DFT results

DFT (PBEsol) predicts that Pb3SrTa2S9 (P-3m1) has a volume of 26.6 Å³ per atom. r2SCAN meta-GGA gives Ba$_4$TiRuO$_8$ (Cmmm) (-0.5% uniaxial deformation along [010]) a volume of 15.4 Å³ per atom. SOGGA11 gives Ag$_2$Al (I4/mmm) a volume of 17.3 Å³ per atom. r²SCAN+rVV10 predicts that Zn$_4$HgSeTe$_4$ (I4mm) has a volume of 24.8 Å³ per atom. DFT (PBEsol) gives Li$_2$SrGeSe$_4$ (I-42m) (at 2 GPa) a volume of 22.4 Å³ per atom. DFT (PBEsol) gives Sc$_2$IrCo (P4/mmm) a volume of 15.5 Å³ per atom. When CuZn (Pm-3m) is measured, the volume is 12.77 Å³/atom (diffraction). WC predicts that β-brass (CuZn) has a volume of 12.4 Å³ per atom. Measurements on CaSnO3 (Pm-3m) find a volume of 10.97 Å³/atom (diffraction). rigid-ion Morse (force field) gives CaSnO$_3$ (P4/mbm) a volume of 12.6 Å³ per atom. r2SCAN meta-GGA predicts that MnCo$_3$ (P6$_3$/mmc) (biaxially strained by -2% in the (0001) plane) (remark: doubtful) has a volume of 11.2 Å³ per atom. HISS+SOC predicts that YFeIrSi$_2$ (I-4m2) (biaxially strained by +1% in the (001) plane) has a volume of 15.6 Å³ per atom. DFT-LDA gives Mg3S2Se (P63mc) (at 2 GPa) a volume of 22.7 Å³ per atom. MACE-MPA-0 (machine-learned potential) gives SrPbTeO$_6$ (P312) a volume of 16.0 Å³ per atom. HSE06+D3(BJ) predicts that Ag2IrI6 (R-3) has a volume of 29.8 Å³ per atom. HSE06 hybrid DFT gives NaLiGaSbS$_4$ (P2/m) a volume of 19.4 Å³ per atom. In experiments on C3H5Cl5NNb (Pna21), the volume is 18.20 Å³/atom (293 K, diffraction). PET-MAD-S 1.6+D3(BJ) (machine-learned potential) predicts that C$_3$H$_5$Cl$_5$NNb (Pna2$_1$) has a volume of 17.4 Å³ per atom. vdW-DF-C09 predicts that BaZn$_2$Bi$_2$ (P-3m1) has a volume of 30.5 Å³ per atom.